NiPd<sub>5</sub>Si<sub>3</sub> (space group I-4m2), -1.5% uniaxial deformation along [100]
functional: HSEsol
mean atomic volume: 14.4 Å^3/atom

Ru<sub>3</sub>Co<sub>2</sub> (space group I4/mmm)
functional: r2SCAN
remark: doubtful: it relaxed to a cell whose proportions differ from the given one's by over 8%
mean atomic volume: 12.7 Å^3/atom

Ag<sub>5</sub>PO<sub>4</sub>F<sub>2</sub> (space group Amm2), +3% uniaxial deformation along [100]
functional: HSE06
mean atomic volume: 14.6 Å^3/atom

Hf<sub>3</sub>Mn<sub>2</sub>Co<sub>2</sub> (space group C2/m)
functional: SevenNet-0 (machine-learned potential)
mean atomic volume: 16.0 Å^3/atom

Ba<sub>2</sub>PrRuO<sub>6</sub> (space group P4/mmm), +3% uniaxial deformation along [100]
functional: PBEsol
remark: doubtful: the run may have ended in a false, metastable or unconverged electronic or spin state
mean atomic volume: 14.6 Å^3/atom

Te2Se (space group R3m), +1.2% biaxial strain in the (0001) plane
functional: r2SCAN+D3(BJ)
mean atomic volume: 31.2 Å^3/atom

Pb<sub>5</sub>SSe<sub>3</sub>Te (space group I4mm)
functional: r2SCAN
mean atomic volume: 30.4 Å^3/atom

ZrTi<sub>2</sub>Pt<sub>3</sub>Si<sub>3</sub> (space group P3m1), (0001) in-plane biaxial strain of +1%
functional: PBEsol
mean atomic volume: 17.5 Å^3/atom

TiS (space group I4<sub>1</sub>md)
functional: MACE-MPA-0 (machine-learned potential)
mean atomic volume: 14.8 Å^3/atom
observed: TiS (R-3m): volume 14.86 Å³/atom (diffraction)

Na2Ga2SeTe3 (space group Fmm2)
functional: PBEsol
remark: doubtful
mean atomic volume: 26.5 Å^3/atom

HfWTi<sub>2</sub>Si<sub>4</sub> (space group Pmm2), at a pressure of 6 GPa
functional: PBEsol
mean atomic volume: 14.7 Å^3/atom

SrZrO3 (space group Pnma), +1.2% uniaxial strain along [100]
functional: HSE06
mean atomic volume: 13.9 Å^3/atom
observed: unstrained SrZrO3 (Pnma): volume 13.79 Å³/atom (diffraction)

MgAl2Nb6C3 (space group Cc)
functional: PET-MAD-S 1.6 (machine-learned potential)
mean atomic volume: 14.9 Å^3/atom

NbMnAl (space group P6<sub>3</sub>/mmc), AFM, alternating (0001) planes
functional: r2SCAN
mean atomic volume: 15.9 Å^3/atom

SeO<sub>3</sub> (space group Cmcm)
functional: rev-vdW-DF2
mean atomic volume: 19.4 Å^3/atom
observed: SeO3 (P-421c): volume 15.32 Å³/atom (diffraction)

Ru2Co3Rh (space group Pmm2)
functional: r2SCAN
mean atomic volume: 12.6 Å^3/atom

AuGaSe2 (space group R-3m)
functional: PET-OMAD-S (machine-learned potential)
mean atomic volume: 23.2 Å^3/atom

Ti<sub>4</sub>Mo (space group I4/m), +1.5% uniaxial deformation along [100]
functional: r2SCAN
mean atomic volume: 16.9 Å^3/atom

Rb<sub>3</sub>AuGe<sub>4</sub> (space group Pmmn)
functional: PET-OMat-S+D3(BJ) (machine-learned potential)
mean atomic volume: 32.0 Å^3/atom
observed: volume 32.68 Å³/atom (diffraction)

chalcopyrite AgAlTe<sub>2</sub>
functional: LDA
mean atomic volume: 29.1 Å^3/atom
observed: volume 29.31 Å³/atom (diffraction)

Ga<sub>2</sub>AlB<sub>2</sub>N<sub>5</sub> (space group R3m)
functional: PET-OMat-S (machine-learned potential)
mean atomic volume: 9.2 Å^3/atom

Au2ZnGa3 (space group Pn-3m)
functional: r2SCAN
mean atomic volume: 18.5 Å^3/atom

CoCN<sub>2</sub> (space group P6<sub>3</sub>/mmc)
functional: PET-OMat-S (machine-learned potential)
mean atomic volume: 9.1 Å^3/atom

Mn<sub>2</sub>PtPdNi<sub>2</sub> (space group P4/mmm), at a pressure of 2 GPa
functional: r2SCAN
mean atomic volume: 13.3 Å^3/atom

Al<sub>2</sub>B<sub>3</sub>As<sub>3</sub>Sb<sub>2</sub> (space group Imm2)
functional: PET-OMat-S (machine-learned potential)
mean atomic volume: 19.5 Å^3/atom

Ag2UF6 (space group No. 189)
functional: r2SCAN
mean atomic volume: 13.8 Å^3/atom

YRh<sub>2</sub>Al<sub>2</sub> (space group I4/mmm)
functional: HSE06
mean atomic volume: 17.6 Å^3/atom

RuWO<sub>5</sub> (space group Amm2)
functional: PET-OMat-S (machine-learned potential)
mean atomic volume: 13.4 Å^3/atom

In<sub>3</sub>GaAs<sub>3</sub>Sb (space group Cm)
functional: r2SCAN+D3(BJ)
mean atomic volume: 28.1 Å^3/atom

Ti<sub>3</sub>Au<sub>5</sub> (space group P4/mmm)
functional: r2SCAN
mean atomic volume: 17.0 Å^3/atom

Ge<sub>2</sub>Sn<sub>2</sub>S<sub>3</sub>Te (space group Cm)
functional: PBEsol
mean atomic volume: 23.4 Å^3/atom

Cu<sub>2</sub>BiScSe<sub>4</sub> (space group Pmm2)
functional: PBEsol
mean atomic volume: 25.3 Å^3/atom